DFT results

## ordered AgTe$_{0.5}$S$_{1.5}$ (Cc)
r²SCAN results
ΔE$_{f}$: -0.1 eV per atom

## digenite (Cu$_{9}$S$_{5}$)
r2SCAN+rVV10 results
ΔE$_{f}$: -0.2 eV per atom

## As$_{2}$S$_{5}$ (arsenic pentasulfide) (Fdd2)
r2SCAN+rVV10 results
ΔE$_{f}$: -0.1 eV per atom
observed: As2S5 (amorphous): formation enthalpy = -146 kJ/mol, or -0.216 eV/atom (298.15 K)

## Ho2NiSi (P21/m)
r²SCAN results
ΔE$_{f}$: -0.7 eV per atom

## ordered PbTe$_{0.5}$S$_{0.5}$ (R-3m)
r²SCAN results
ΔE$_{f}$: -0.6 eV per atom

## BaO$_{2}$Tl$_{2}$ (R-3m)
r²SCAN results
ΔE$_{f}$: -1.5 eV per atom

## Y2FeCo2 (Cmce)
r²SCAN results
ΔE$_{f}$: -0.1 eV per atom

## CuIn3P2Te2 (P-4m2)
r²SCAN results
ΔE$_{f}$: -0.4 eV per atom

## CdHg$_{2}$SSe$_{2}$ (Cmc2$_{1}$)
r2SCAN+rVV10 results
ΔE$_{f}$: -0.4 eV per atom

## Na$_{2}$O$_{6}$TeZr (R-3)
r²SCAN results
ΔE$_{f}$: -2.2 eV per atom

## Gd$_{3}$O$_{6}$Sc (Ia-3)
r²SCAN results
ΔE$_{f}$: -3.7 eV per atom

## 6H-perovskite Ba$_{3}$CaO$_{9}$Ru$_{2}$
r²SCAN results
ΔE$_{f}$: -2.4 eV per atom

## FGaO (Pnma)
r²SCAN results
ΔE$_{f}$: -2.4 eV per atom

## Ca$_{2}$Fe$_{7}$O$_{11}$ (C2/m)
r2SCAN+U results
ΔE$_{f}$: -2.0 eV per atom

## NdFeO$_{3}$ (neodymium orthoferrite) (Pnma)
r2SCAN+U results
ΔE$_{f}$: -2.8 eV per atom
observed: formation enthalpy = -1362 kJ/mol (298.15 K)

## Cu2MoO5 (C2/m)
r2SCAN+U+rVV10 results
ΔE$_{f}$: -1.3 eV per atom

## LiSb3O4Cl2 (Amm2)
r2SCAN+rVV10 results
ΔE$_{f}$: -1.6 eV per atom

## CaV3O5 (Cmcm)
HSE06 results
ΔE$_{f}$: -2.8 eV per atom

## langasite-type BTGS
r²SCAN results
ΔE$_{f}$: -2.9 eV per atom

## BaCaMgP2 (Cmc21)
r2SCAN+rVV10 results
ΔE$_{f}$: -1.3 eV per atom

## RhRu$_{7}$ (P-6m2)
r²SCAN results
ΔE$_{f}$: 0.0 eV per atom

## PrPdSn (Pnma)
r²SCAN results
ΔE$_{f}$: -1.0 eV per atom

## O$_{12}$V$_{2}$Y$_{5}$ (P-1)
r2SCAN+U results
ΔE$_{f}$: -3.5 eV per atom

## HgO$_{4}$Y$_{2}$ (C2/m)
r²SCAN results
ΔE$_{f}$: -2.9 eV per atom

## Ag$_{2}$MgSSe$_{3}$Si (Cm)
r²SCAN results
ΔE$_{f}$: -0.6 eV per atom

## CGaTi$_{2}$ MAX phase (P6$_{3}$/mmc)
r²SCAN results
ΔE$_{f}$: -0.9 eV per atom

## C$_{3}$HfZr$_{2}$ (P-3m1)
OFR2 results
ΔE$_{f}$: -1.1 eV per atom

## Sr3Ga4O9 (P-1)
r²SCAN results
ΔE$_{f}$: -2.5 eV per atom

## CaMgS2 (R-3m)
r2SCAN+rVV10 results
ΔE$_{f}$: -2.1 eV per atom

## stishovite (SiO2) (P42/mnm)
r²SCAN results
ΔE$_{f}$: -2.9 eV per atom
observed: formation enthalpy = -874.4 kJ/mol (stishovite, 298 K)

## Mn$_{7}$O$_{12}$Sm (Im-3)
r²SCAN results
ΔE$_{f}$: -2.3 eV per atom

## ZrPtPb (F-43m)
r²SCAN results
ΔE$_{f}$: -0.9 eV per atom